NiAl₂ [I4/mmm] by r2SCAN meta-GGA -> crystallographic density Dx 4.778 g/cm³, avg. NN distance rNN 2.535 Å, lattice parameter along the a axis 3.114 Å, lattice parameter c 8.077 Å, average distance from the Ni site to its 14 nearest neighbors 2.737 Å
Mg₆As₃Bi [R-3m] by rSCAN (remark: doubtful: it includes the strain energy of another functional's geometry) -> enthalpy of formation -0.50 eV/atom
nickel orthosilicate spinel by DFT (PBEsol) -> lattice parameter along the a axis 8.021 Å, crystallographic density Dx 5.391 g/cm³, avg. NN distance rNN 1.775 Å; vs measured: a = 8.044 Å (single crystal, 296 K, single-crystal X-ray diffraction at 23 C), density = 5.35 g/cm³ (spinel)
BiSb₃STe₂Se₃ [Cm] by PBE+D3(BJ) -> volume 28.5 Å3/atom
Ga₄As₃ [R-3m] by PET-OMat-S (machine-learned potential) -> elastic tensor component C44 6.73 GPa, νH 0.446, longitudinal sound velocity vl (polycrystalline) 3.195 km/s, polycrystalline transverse sound velocity 1.000 km/s, Debye temperature derived from elastic moduli 124.9 K
Pd₂PtNiGe₂ [P-6m2] by DFT-LDA -> DOS within ~0.2 eV of EF 0.525 states/eV per atom
ordered Ge₀.₂₅Si₀.₇₅ [C2/m], at 4 GPa by Tersoff (force field) (remark: without LO-TO splitting) -> highest phonon wavenumber at q = 0 (without LO–TO splitting) 559 cm^-1; vs measured: Ge0.25Si0.75 (diamond-type random alloy, Fd-3m): highest zone-centre phonon = 502 cm⁻¹ (film, 300 K, Raman scattering)
CaH₁₂O₆Br₂ [P321], +1% uniaxial strain along [0001] by LAK (remark: doubtful) -> harmonic average of the effective mass of holes over crystal directions 1.379 m_e
AsP, sheet, -1.5% biaxial strain in its plane by HSE06@PBE -> EA 3.74 eV
MoHg₇ [Fm-3m] by DFT (PBEsol) -> crystallographic density Dx 15.25 g/cm³, avg. NN distance rNN 3.068 Å, lattice parameter along the a axis 8.678 Å, average distance from the Hg site to its 12 nearest neighbors 3.068 Å
CuSbSe2 [P3m1] by DFT (PBEsol) -> avg. NN distance rNN 2.469 Å, lattice parameter c 7.294 Å, d_avg (Se site to first-shell neighbours) 2.359 Å
In₄SiO₈ [C2/m] by r2SCAN meta-GGA -> minimum first-shell distance around Si 1.688 Å, maximum first-shell bond length around silicon 1.688 Å